Simulation summary

We ran HSE on Ag7 Ba8 F8 In1 Te8 (I4̄m2, tetragonal) and found that its computed band gap is 1.38 eV.
We ran HSE on Na1 Se2 Y1 (R3̄m, rhombohedral) and found that its computed band gap is 2.68 eV.
When Be1 O3 Sr2 (Cmce, orthorhombic) is calculated with r²SCAN, the computed band gap is 4.50 eV.
When Zn3N2 (Ia-3) is calculated with HSE, the computed band gap is 0.88 eV. In the lab, Zn3N2 (Ia-3) shows an optical gap of 1.28 eV (film, optical transmission).
When CaGeO₃ perovskite (Pnma, orthorhombic) is calculated with r²SCAN, the computed band gap is 2.82 eV.
When Ba2 Mg2 P3 (C2/m, monoclinic) is calculated with HSE, the computed band gap is 0.93 eV.
When Sb3 Sn1 Ti12 (Pmmm, orthorhombic) is calculated with r²SCAN, the computed band gap is 0.00 eV.
When Be1 Cd3 Te4 (P4̄3m, cubic) (start: r²SCAN) is calculated with GW (G0W0@r²SCAN), the computed band gap is 2.39 eV.